Computed values

compound & symmetry & system & theory & calculated bandgap energy [eV] & expt. \\
\hline
Bi1 Sn1 & Fm-3m & [110] axis strained uniaxially by +2% & DFT-PBE & 0.00 & - \\
clinoenstatite (MgSiO3) & P21/c & shear strain of +3.38% between the [010] and [001] directions & HSE06@PBE & 6.48 & unstrained MgSiO3 (enstatite, Pbca): band gap = 8.8 eV (300 K, normal-incidence specular reflectance) \\
wurtzite ZnSe & P63mc & +2.4% biaxial strain in the (10-10) plane & HSE06@PBE & 1.86 & unstrained ZnSe (wurtzite, P63mc): band gap = 2.8 eV \\
schiavinatoite (BNbO4) & - & - & DFT-PBE & 2.62 & - \\
CuPt-ordered Ga2PAs & - & - & HSE06@PBE & 1.80 & Ga2PAs (alloy, F-43m): band gap = 2.0 eV (300 K) \\
HfTi2TaN4 & P3m1 & +3.6% shear strain between [0001] and [1-100] & DFT-PBEsol & 0.00 & - \\
Hf2 S7 Sn2 Te1 & Cm & - & LAK & 0.39 & - \\
Cu3 O2 Se1 & P-6m2 & - & PBE+D3 & 0.00 & - \\
Nb1 W1 & Cmmm & - & revPBE & 0.00 & - \\
K1 Lu1 S2 & R-3m & - & DFT-r2SCAN & 2.70 & optical gap = 4.03 eV (at room temperature, by photoluminescence excitation, on Eu-doped single-crystalline platelets) \\
zinc blende CdS & - & ε_biax = -3% in the (111) plane & HSE06@PBE & 1.86 & unstrained CdS (zincblende, F-43m): band gap = 2.46 eV (298 K) \\
La1 S3 Y1 & P3m1 & [11-20] axis strained uniaxially by +1% & DFT-PBE & 2.14 & unstrained La1 S3 Y1 (P21/m): band gap = 2.0 eV (at an unstated temperature) \\